DFT results

compound & symmetry & system & theory & remark & calculated E$_g$ (direct) [eV] & expt. \\
\hline
InGeTe3 & R-3 & sheet, 1 layer & HSEsol & - & 1.587 & - \\
ZnSnSbBi & - & (11$\bar{2}$0)-oriented film, thickness t ≈ 9 Å (ordered-cell indices), As substitution at the outermost Bi sites & DFT-PBEsol & doubtful: the gap is so narrow that the bands may be crossed or inverted & 0.377 & - \\
Na2PtTe2 & Cmc21 & - & BEEF-vdW & - & 1.283 & - \\
ordered In$_{0.2}$Ga$_{0.8}$Sb & Imm2 & (100) facet, 6.6 Å thick & DFT-r2SCAN & - & 0.487 & - \\
ordered Cd$_{0.2}$Zn$_{0.8}$Te & Cm & - & DFT-HSE06 & - & 1.955 & - \\
BiSO$_3$F & P2$_1$/m & (010) facet, 10.6 Å thick & DFT-HSE06 & - & 4.141 & - \\
Sc$_2$GeTe$_4$ & P$\bar{1}$ & - & DFT-r2SCAN & - & 0.913 & - \\
TlTaSe$_3$ & Pnma & - & DFT-HSE06 & - & 0.955 & - \\
Ga$_2$Al$_3$As$_4$Sb & Imm2 & (010) facet, 4.1 Å thick & DFT (LDA) & - & 1.194 & - \\
CdZnSSe & Pmn2$_1$ & (100) facet, 6.1 Å thick & r²SCAN+D4 & - & 2.519 & Cd0.5Zn0.5S0.5Se0.5 (wurtzite, P63mc): band gap 2.45 eV (film, 300 K, optical transmission) \\
SrCo4Ge6 & - & (001) film, about 8 Å thick (on the ordered crystal's own axes), with Si for the outermost Ge & DFT-HSE06 & - & 0.257 & - \\
PbS2 & Pnnm & (010) surface, 10.5 Å film & HISS & - & 1.703 & - \\
Ge2Si & C2 & (100) surface, 8.3 Å film, hydrogen-capped & HISS & - & 2.629 & - \\
Zn3S2Se & Cmc21 & (110) surface, 11.3 Å film & DFT-r2SCAN & - & 2.838 & - \\
KGeF2Cl & P21/m & (010) surface, 11.7 Å film & HISS & - & 5.233 & - \\
SrLaAsS & R3m & (11-20) surface, 8.6 Å film & DFT-HSE06 & - & 1.685 & - \\